DFT results

At the r²SCAN level, Ti₂CrPt in Fm3̄m shows a cell volume per atom of 14.5 Å³ per atom.
At the GGA-PBEsol level, ordered W₀.₅Mo₀.₅N in P3̄m1 shows a cell volume per atom of 9.9 Å³ per atom.
According to MACE-MPA-0 (machine-learned potential), NiAg₁₁Sn₃Sb in Pm (-3% (100) biaxial strain) has a cell volume per atom of 18.7 Å³ per atom.
According to GGA-PBEsol, BaEuV₂O₆ in P4/mmm has a cell volume per atom of 11.5 Å³ per atom.
At the GGA-PBE level, SnSi₁₁ in Cm shows a cell volume per atom of 21.5 Å³ per atom.
According to MACE-MPA-0 (machine-learned potential), CuAlCr2S6 in R3 has a cell volume per atom of 17.6 Å³ per atom.
At the PET-OMat-S (machine-learned potential) level, PbSi in F4̄3m shows a cell volume per atom of 31.2 Å³ per atom.
At the LAK level, cubic ZrN shows a cell volume per atom of 12.4 Å³ per atom. In the lab, it shows a volume of 11.99 Å³/atom (diffraction).
At the r²SCAN+SOC level, SnWO₅ in Pmc2₁ (uniaxial strain ε = -1% along [001]) shows a cell volume per atom of 15.6 Å³ per atom.
At the LDA level, B1 NaH (+0.5% (001) biaxial strain) shows a cell volume per atom of 12.8 Å³ per atom. Measurements on unstrained NaH (Fm-3m) find a volume of 14.53 Å³/atom (diffraction).
According to SevenNet-l3i5 (machine-learned potential), TaAl₂ in Fm3̄m has a cell volume per atom of 20.6 Å³ per atom.
At the r²SCAN level, ordered Ge₀.₆₂₅Si₀.₃₇₅ in Cm shows a cell volume per atom of 21.7 Å³ per atom.
At the GGA-PBEsol level, Ga₂AlSbAs₂ in P3m1 shows a cell volume per atom of 25.0 Å³ per atom.
According to GFN1-xTB (tight binding), WNbS₂Se₂ in P6̄m2 has a cell volume per atom of 17.4 Å³ per atom.
At the r²SCAN level, rock-salt BaTe shows a cell volume per atom of 44.3 Å³ per atom. As measured, BaTe (Fm-3m) has a volume of 42.62 Å³/atom (diffraction).
At the GGA-PBEsol level, CuFe2Co2Ni7 in P-4m2 shows a cell volume per atom of 10.6 Å³ per atom.
According to GGA-PBEsol, Ba₂ZrSnO₆ in P4/mmm has a cell volume per atom of 14.3 Å³ per atom.
According to GGA-PBE, 19H-SiC in P3m1 (-1.5% biaxial strain in the (0001) plane) has a cell volume per atom of 10.2 Å³ per atom. In experiments on unstrained SiC (P3m1), the volume is 10.34 Å³/atom (diffraction).
According to RPBE+D3, In4SbAs3 in P3m1 has a cell volume per atom of 31.0 Å³ per atom.
At the PET-OMAD-S (machine-learned potential) level, Cu₂PbGeO₄ in P3̄m1 (at p = 4 GPa) shows a cell volume per atom of 13.6 Å³ per atom.
At the GGA-PBE level, TiSi in Cmmm (-1.5% (001) biaxial strain) shows a cell volume per atom of 14.3 Å³ per atom.
At the GGA-PBE level, gamma-VH₂ shows a cell volume per atom of 6.2 Å³ per atom. In the lab, it shows a volume of 6.49 Å³/atom (diffraction).
According to RPBE, InAl2Sb3 in P3m1 has a cell volume per atom of 32.9 Å³ per atom.
At the GGA-PBEsol level, Ti₃NbSi₈ in C222 shows a cell volume per atom of 14.0 Å³ per atom.
At the GGA-PBEsol level, FeCoB₂ in Pmn2₁ (uniaxial strain ε = +3% along [010]) shows a cell volume per atom of 7.7 Å³ per atom.
According to MACE-MPA-0 (machine-learned potential), CsMn₂P₂ in I4/mmm (+1.6% (001) biaxial strain) has a cell volume per atom of 22.0 Å³ per atom. When unstrained CsMn2P2 (I4/mmm) is measured, the volume is 23.87 Å³/atom (diffraction).
According to GGA-PBEsol, PbSrTa₂O₆ in P4/mmm (-0.75% (110) biaxial strain) has a cell volume per atom of 13.0 Å³ per atom.
According to GGA-PBEsol, In₃AlN₃Sb in Pm has a cell volume per atom of 17.2 Å³ per atom.
According to GGA-PBE, Ag₂TaNbO₆ in R3 (-1% (112̄0) biaxial strain) has a cell volume per atom of 12.4 Å³ per atom.
At the GGA-PBEsol level, ScTaPd₆ in P4/mmm (uniaxial strain ε = +4.5% along [001]) shows a cell volume per atom of 15.4 Å³ per atom.
At the GGA-PBE level, Lu₄Ni₇Ge₆ in Im3̄m shows a cell volume per atom of 15.5 Å³ per atom.
At the r²SCAN level, NaAgO in F4̄3m shows a cell volume per atom of 14.6 Å³ per atom. In the lab, NaAgO (I-4m2) shows a volume of 17.37 Å³/atom (diffraction).